Computed values

Crystal	Space group	System	Method	Remark	Result	experiment
Ca2SnMg2Se5	#107	-	MACE-MPA-0 (machine-learned potential)	-	Hill shear modulus 24.70 GPa; Young's modulus E in the Hill approximation 63.47 GPa; c11 87.24 GPa; c12 33.54 GPa; c13 26.37 GPa; c33 95.46 GPa	-
Mn2RuInN	#123	-	SevenNet-l3i5 (machine-learned potential)	-	Hill shear modulus 71.09 GPa; Young's modulus E in the Hill approximation 195.5 GPa; c11 500.3 GPa; c12 206.6 GPa; c13 179.0 GPa; c33 299.2 GPa	-
TaRhGa	#62	-	SevenNet-l3i5 (machine-learned potential)	-	Hill shear modulus 38.86 GPa; Young's modulus E in the Hill approximation 109.5 GPa; Poisson's ratio (Hill) 0.409; isotropic aggregate VP 4.493 km/s; transverse elastic wave velocity in the polycrystal 1.766 km/s; elastic Debye temperature θD 237.9 K	-
Na2SnBr4	#65	-	DFT (PBEsol)	-	Hill shear modulus 7.63 GPa; Young's modulus E in the Hill approximation 19.19 GPa; Poisson's ratio (Hill) 0.258; isotropic aggregate VP 2.492 km/s; transverse elastic wave velocity in the polycrystal 1.423 km/s	-
Mn5Pt	#12	-	PET-OMat-S (machine-learned potential)	-	Hill shear modulus 77.19 GPa; Young's modulus E in the Hill approximation 191.1 GPa; Poisson's ratio (Hill) 0.238; isotropic aggregate VP 4.704 km/s; transverse elastic wave velocity in the polycrystal 2.758 km/s; elastic Debye temperature θD 389.0 K	-
Ba3Ag2Sb4	C2/m	-	DFT (PBEsol)	-	Hill shear modulus 19.52 GPa; Young's modulus E in the Hill approximation 50.13 GPa; Poisson's ratio (Hill) 0.284; isotropic aggregate VP 3.168 km/s; transverse elastic wave velocity in the polycrystal 1.740 km/s; elastic Debye temperature θD 182.1 K	-
GaAlPSb	#26	on the lattice of GaAlAsSb	DFT (PBEsol)	-	Hill shear modulus 34.92 GPa; Young's modulus E in the Hill approximation 84.83 GPa; Poisson's ratio (Hill) 0.214; isotropic aggregate VP 4.890 km/s; transverse elastic wave velocity in the polycrystal 2.948 km/s; elastic Debye temperature θD 328.6 K	-
ZnGa2GeO6	#164	-	BEEF-vdW	-	Hill shear modulus 35.12 GPa; Young's modulus E in the Hill approximation 88.86 GPa; c11 229.3 GPa; c12 97.36 GPa; c13 16.53 GPa; c33 46.12 GPa	-
Ni3Al	#65	-	EAM (force field)	-	Hill shear modulus 84.31 GPa; Young's modulus E in the Hill approximation 221.8 GPa; total energy with respect to the Pm-3m structure 69.54 meV atom⁻¹; Poisson's ratio (Hill) 0.316; isotropic aggregate VP 6.406 km/s; transverse elastic wave velocity in the polycrystal 3.325 km/s	Ni3Al (L1_2, Pm-3m): shear modulus = 77.8 GPa, Young's modulus = 203.1 GPa; Ni3Al (cubic L12, Pm-3m): Poisson's ratio = 0.305 (ceramic, 300 K)
Rb3Nb2S11	#15	-	PET-OMAD-S (machine-learned potential)	-	Hill shear modulus 6.31 GPa; Young's modulus E in the Hill approximation 16.09 GPa; Poisson's ratio (Hill) 0.275; isotropic aggregate VP 2.604 km/s; transverse elastic wave velocity in the polycrystal 1.450 km/s; elastic Debye temperature θD 159.2 K	-
Zn2PbSe4	#121	-	SevenNet-0 (machine-learned potential)	-	Hill shear modulus 10.22 GPa; Young's modulus E in the Hill approximation 27.87 GPa; c11 41.72 GPa; c12 27.90 GPa; c13 30.72 GPa; c33 44.51 GPa	-
Lu2GeBr2	#164	-	PET-OMAD-S+D3(BJ) (machine-learned potential)	-	Hill shear modulus 13.75 GPa; Young's modulus E in the Hill approximation 35.98 GPa; c11 54.75 GPa; c12 27.06 GPa; c13 18.47 GPa; c33 46.37 GPa	-
CoFe7	Fm-3m	-	MEAM (force field)	-	Hill shear modulus 52.97 GPa; Young's modulus E in the Hill approximation 145.2 GPa; c11 217.6 GPa; c12 172.0 GPa; c44 92.05 GPa; Poisson's ratio (Hill) 0.371	-
PbCr2O5	#11	-	DFT (PBEsol)	not the ground state	Hill shear modulus 34.21 GPa; Young's modulus E in the Hill approximation 87.85 GPa; maximum atom-resolved spin moment 1.470 μ_B; Poisson's ratio (Hill) 0.284; isotropic aggregate VP 4.254 km/s; transverse elastic wave velocity in the polycrystal 2.337 km/s	-
Pd4In3	#139	-	MACE-MPA-0 (machine-learned potential)	-	Hill shear modulus 17.78 GPa; Young's modulus E in the Hill approximation 50.01 GPa; c11 96.70 GPa; c12 94.62 GPa; c13 71.45 GPa; c33 135.3 GPa	-
TaCo7	#225	-	EAM (force field)	-	Hill shear modulus 68.25 GPa; Young's modulus E in the Hill approximation 182.2 GPa; c11 234.8 GPa; c12 159.2 GPa; c44 101.3 GPa; Poisson's ratio (Hill) 0.335	-
TiAu8	#139	-	EAM (force field)	-	Hill shear modulus 26.23 GPa; Young's modulus E in the Hill approximation 74.53 GPa; c11 202.3 GPa; c12 119.5 GPa; c13 147.2 GPa; c33 173.5 GPa	-
Rb2CaSe2O8	#166	-	SevenNet-l3i5 (machine-learned potential)	-	Hill shear modulus 16.72 GPa; Young's modulus E in the Hill approximation 43.45 GPa; c11 61.94 GPa; c12 31.46 GPa; c13 18.84 GPa; c33 63.11 GPa	-
La2NiAl4Ge2	#139	-	PET-OMat-S (machine-learned potential)	-	Hill shear modulus 50.93 GPa; Young's modulus E in the Hill approximation 123.5 GPa; c11 134.0 GPa; c12 44.37 GPa; c13 32.69 GPa; c33 157.9 GPa	-
V8Ta	#139	-	MACE-MPA-0 (machine-learned potential)	-	Hill shear modulus 28.14 GPa; Young's modulus E in the Hill approximation 79.99 GPa; c11 253.8 GPa; c12 122.2 GPa; c13 128.2 GPa; c33 258.7 GPa	-
InSe2	P1	-	DFT (PBEsol)	doubtful: this method may have relaxed the cell to another structure than the given one	Hill shear modulus 13.82 GPa; Young's modulus E in the Hill approximation 35.28 GPa	-
Sc4ZrN5	#87	-	PET-OMAD-S (machine-learned potential)	-	Hill shear modulus 170.4 GPa; Young's modulus E in the Hill approximation 398.8 GPa; c11 432.8 GPa; c12 87.07 GPa; c13 83.00 GPa; c33 443.4 GPa	-
CsRb3S2	P-4m2	-	SevenNet-0 (machine-learned potential)	-	Hill shear modulus 4.93 GPa; Young's modulus E in the Hill approximation 13.29 GPa; c11 21.07 GPa; c12 14.17 GPa; c13 8.76 GPa; c33 26.27 GPa	-
ZrCoNiCu	#47	on the lattice of TiCoNiCu	SevenNet-0 (machine-learned potential)	-	Hill shear modulus 72.04 GPa; Young's modulus E in the Hill approximation 200.6 GPa; Poisson's ratio (Hill) 0.392; isotropic aggregate VP 6.552 km/s; transverse elastic wave velocity in the polycrystal 2.761 km/s; elastic Debye temperature θD 406.4 K	-
ZnTe	#166	-	PET-OMAD-S+D3(BJ) (machine-learned potential)	-	Hill shear modulus 21.10 GPa; Young's modulus E in the Hill approximation 52.74 GPa; c11 85.29 GPa; c12 27.31 GPa; c13 14.19 GPa; c33 49.39 GPa	ZnTe (F-43m): shear modulus = 23.5 GPa, Young's modulus = 61 GPa (literature aggregate value)
Y5InN6	#10	-	PET-MAD-S 1.6 (machine-learned potential)	-	Hill shear modulus 102.0 GPa; Young's modulus E in the Hill approximation 251.2 GPa; Poisson's ratio (Hill) 0.232; isotropic aggregate VP 6.870 km/s; transverse elastic wave velocity in the polycrystal 4.059 km/s; elastic Debye temperature θD 550.5 K	-
HfReSe3Te	#156	-	r²SCAN+rVV10	doubtful	Hill shear modulus 23.37 GPa; Young's modulus E in the Hill approximation 55.06 GPa; c11 96.31 GPa; c12 11.15 GPa; c13 8.19 GPa; c33 35.99 GPa	-
Au7Co	#225	on the lattice of Ir7Co	r2SCAN meta-GGA	doubtful	Hill shear modulus 61.75 GPa; Young's modulus E in the Hill approximation 176.5 GPa; Poisson's ratio (Hill) 0.429; isotropic aggregate VP 4.824 km/s; transverse elastic wave velocity in the polycrystal 1.698 km/s; elastic Debye temperature θD 238.8 K	-
Ta2IrO6	#164	on the lattice of Ru2IrO6	SevenNet-l3i5 (machine-learned potential)	-	Hill shear modulus 74.79 GPa; Young's modulus E in the Hill approximation 209.6 GPa; c11 466.6 GPa; c12 295.9 GPa; c13 327.8 GPa; c33 368.3 GPa	-
SiSb	#160	-	r²SCAN+D3(BJ)	-	Hill shear modulus 21.94 GPa; Young's modulus E in the Hill approximation 53.03 GPa; c11 112.7 GPa; c12 26.83 GPa; c13 10.33 GPa	-
RbBiS2	#160	-	DFT (PBEsol)	-	Hill shear modulus 21.66 GPa; Young's modulus E in the Hill approximation 55.18 GPa; c11 69.75 GPa; c12 27.27 GPa; c13 24.54 GPa	-
Ti2Fe2Rh2SiAl	#115	on the lattice of Ti2Fe2Rh2GaAl	PET-OMat-S (machine-learned potential)	-	Hill shear modulus 87.07 GPa; Young's modulus E in the Hill approximation 226.9 GPa; c11 316.1 GPa; c12 115.5 GPa; c13 144.6 GPa; c33 284.7 GPa	-